Crystal; Symmetry; Method; Remark; Formation enthalpy [eV per atom]; experiment
NbZrW2C4; P2/m; r2SCAN meta-GGA; -; -0.39; -
WAs; Cmcm; DFT-LDA; doubtful: it includes the strain energy of another functional's geometry; 0.11; -
Pd₂Bi; Cmc2₁; MACE-MPA-0 (machine-learned potential); -; -0.24; -
PtSi4; Ccce; DFT (PBEsol); -; -0.24; -
NiAg₂Mn₂O₆; R3; AM05; doubtful: it includes the strain energy of another functional's geometry; -1.11; -
Cd₄HfSiO₈; P2/m; SevenNet-l3i5+D3(BJ) (machine-learned potential); -; -1.91; -
Ti₄TaCrSi₄; P3m1; DFT (PBEsol); -; 0.08; -
Ag₂Se₃; Immm; TM; doubtful: it includes the strain energy of another functional's geometry; 0.16; -
ordered NiIr₂Ga₀.₅Al₀.₅; P4/mmm; DFT-LDA; doubtful; -0.24; -
CoPdSn2; P-3m1; DFT-LDA; doubtful: it includes the strain energy of another functional's geometry; -0.31; -
BaIn4Sb2; C2/m; mBEEF; doubtful: it includes the strain energy of another functional's geometry; -0.34; -
KV₂S₂O; P4/mmm; r2SCAN meta-GGA; -; -1.78; -
LaSb2; P4/nmm; HSE06 hybrid DFT; -; -0.89; LaSb2 (Cmce): formation enthalpy = -276 kJ/mol (300 K, direct-reaction isoperibol calorimetry)
Na₂InFeO₄; P2/m; DFT (PBEsol); -; -1.54; -
TaNbN2; P-3m1; DFT (PBEsol); -; -1.19; -
ZrCoNi; Cmcm; optB88-vdW; -; -0.41; -
Cu₅Ni₇; P3m1; DFT (PBEsol); -; 0.02; -
Rb₂KAu₃Bi₂; R3̄m; SOGGA; -; -0.25; -
Al₅Sc₃; Cmmm; r2SCAN meta-GGA; -; -0.45; -
CoMnF₆; R3̄; DFT (PBEsol); -; -2.12; -
LuWO₄; I4₁/a; DFT (PBEsol); -; -2.67; -
Al4Ti3O12; R-3; HSE06 hybrid DFT; -; -3.15; -
Cs₂YbBrCl₃; Cmcm; MACE-MPA-0 (machine-learned potential); -; -2.31; -
ordered NaCdAs₀.₅P₀.₅; P4̄m2; HSE06 hybrid DFT; doubtful: it includes the strain energy of another functional's geometry; -0.39; -
C₂F₆Se; P2₁/m; r2SCAN+D3(BJ); doubtful: it includes the strain energy of another functional's geometry; -1.25; -
Ta₃Ga₄; Immm; DFT (PBEsol); -; -0.11; -
Y₄PbPTe₂; Imma; HSE06 hybrid DFT; -; -1.39; -
Cu3BiTe4; P-43m; HSE06 hybrid DFT; doubtful: it includes the strain energy of another functional's geometry; -0.14; -
MoSeTe; C2/m; TM; doubtful: it includes the strain energy of another functional's geometry; -0.51; -
Ba₂CaSeO₆; Fm3̄m; HSE06 hybrid DFT; -; -2.24; -
MnCo4Pd; P2/m; DFT (PBEsol); -; 0.09; -
K₂LiAgPbO₄; Cm; MS2; doubtful: it includes the strain energy of another functional's geometry; -1.17; -